{"formula": "SrCaO2", "sg": "I41/amd", "xc": "SG4", "volume [Å³ per atom]": 15.4}
{"formula": "tetragonal AsCd₄CsP₂", "sg": "P4/mmm", "xc": "HSE06", "formation energy [eV per atom]": -0.28}
{"formula": "monoclinic Ge₃Si₃Sn₂", "sg": "Pm", "case": "+2% uniaxial deformation along [001], cell otherwise fixed", "xc": "r2SCAN", "lowest optical phonon at the zone centre (negative if imaginary) [cm⁻¹]": 50.61}
{"formula": "YPt2Zn3", "sg": "Imm2", "xc": "MACE-MPA-0 (machine-learned potential)", "bulk modulus [GPa]": 119}
{"formula": "ZnGaAlS2O2", "sg": "C2", "case": "+1% biaxial strain in the (001) plane", "xc": "LDA", "volume [Å³ per atom]": 15.9}
{"formula": "InZr6Al", "sg": "P4/mmm", "xc": "HSE06", "formation energy [eV per atom]": -0.28}
{"formula": "TiMo2N", "sg": "P4/nmm", "xc": "r2SCAN", "density of states within about 0.2 eV of the Fermi level [states/eV per atom]": 0.574}
{"formula": "rhombohedral GeLu₂Rh₃", "sg": "R3̄m", "xc": "optB88-vdW", "volume [Å³ per atom]": 17.3}
{"formula": "trigonal Au₂Co₂Mo", "sg": "P3̄m1", "xc": "PBEsol", "remark": "without LO-TO splitting", "highest zone-center phonon frequency [cm⁻¹]": 240}
{"formula": "tetragonal Hg₄SSeTe₂", "sg": "I4̄2m", "xc": "HSE06", "volume [Å³ per atom]": 31.5}
{"formula": "hexagonal InLaS₂", "sg": "P6₃/mmc", "xc": "mBEEF", "hole mass (harmonic mean over directions) [m_e]": 0.447}
{"formula": "rhombohedral Ba₂Mg₃Zn", "sg": "R3̄m", "xc": "mBEEF", "formation energy [eV per atom]": -0.08}
{"formula": "GaAlB2N4", "sg": "R3m", "case": "at 5 GPa", "xc": "PBEsol", "volume [Å³ per atom]": 8.2}
{"formula": "rhombohedral Al₃As₃Bi₂In₂", "sg": "R3m", "case": "with the lattice vectors of In₂Al₃As₃Sb₂", "xc": "PBEsol", "remark": "without LO-TO splitting", "highest zone-center phonon frequency [cm⁻¹]": 339}
{"formula": "CuCd2GaTe4", "sg": "I-4", "xc": "OFR2", "mean electron effective mass [electron masses]": 0.06}
{"formula": "monoclinic zinc metaborate", "sg": "C2/c", "xc": "HISS", "lowest optical phonon at the zone centre (negative if imaginary) [cm⁻¹]": 132.6}
{"formula": "tetragonal InPPt₅", "sg": "P4/mmm", "xc": "HSE06", "remark": "without LO-TO splitting", "highest zone-center phonon frequency [cm⁻¹]": 335}
{"formula": "orthorhombic MgPtSc", "sg": "Cmcm", "xc": "HSE06", "formation energy [eV per atom]": -1.00}
{"formula": "orthorhombic AlAsGaSb", "sg": "Pmm2", "case": "1.5 GPa", "xc": "PBEsol", "volume [Å³ per atom]": 25.2}
{"formula": "Fr2LuAgI2Br4", "sg": "I4/mmm", "xc": "OFR2", "remark": "doubtful: the cell and its end members may not have kept one structure", "energy of mixing from Fr2LuAgBr6 and Fr2LuAgI6 in the Fm-3m structure [meV/atom]": 6.832}
{"formula": "rhombohedral CdPb₃STe₃", "sg": "R3m", "xc": "r2SCAN", "volume [Å³ per atom]": 30.9}
{"formula": "monoclinic Po₃Se₈Te", "sg": "C2", "xc": "r2SCAN+D3(BJ)", "mean electron effective mass [electron masses]": 0.15}
{"formula": "orthorhombic Ca₄O₈SiTi", "sg": "Cmmm", "xc": "PBEsol+U", "remark": "doubtful", "hole mass (harmonic mean over directions) [m_e]": 1.314}
{"formula": "orthorhombic nickel monosilicide", "sg": "Pnma", "case": "uniaxially strained by +1% along [100]", "xc": "PBEsol", "remark": "without LO-TO splitting", "highest zone-center phonon frequency [cm⁻¹]": 413, "observed": "NiSi (Pnma): highest zone-centre phonon 398 cm⁻¹ (film, Raman scattering at room temperature)"}
{"formula": "tetragonal N₄SiSnZn₂", "sg": "I4̄", "case": "under biaxial strain of +1% in the (001) plane", "xc": "r2SCAN", "calculated smallest direct gap [eV]": 1.949}
{"formula": "Cr4Mg", "sg": "P-1", "xc": "PBEsol", "density of states within about 0.4 eV of the Fermi level [states/eV per atom]": 0.912}
{"formula": "Na2GaF5", "sg": "P4/mmm", "xc": "AK13", "mean electronic relative permittivity": 1.679, "long-wavelength refractive index (mean over directions)": 1.296, "birefringence (extraordinary less ordinary index)": 0.018}
{"formula": "Mo3SSe2Te3", "sg": "P3m1", "xc": "rVV10", "remark": "without LO-TO splitting", "highest zone-center phonon frequency [cm⁻¹]": 334}
{"formula": "BaPb3Se4", "sg": "Cmmm", "xc": "MN15", "calculated band gap [eV]": 2.52}
{"formula": "tetragonal LuMnNO", "sg": "P4/mmm", "xc": "PET-OMat-S (machine-learned potential)", "remark": "not the ground state", "bulk modulus [GPa]": 158}
{"formula": "tetragonal Al₂TiZr", "sg": "P4mm", "xc": "PBEsol", "lowest optical phonon at the zone centre (negative if imaginary) [cm⁻¹]": 123.1}
{"formula": "Li2RuBr6", "sg": "R-3", "xc": "r2SCAN", "net magnetic moment [μB per atom]": 0.22}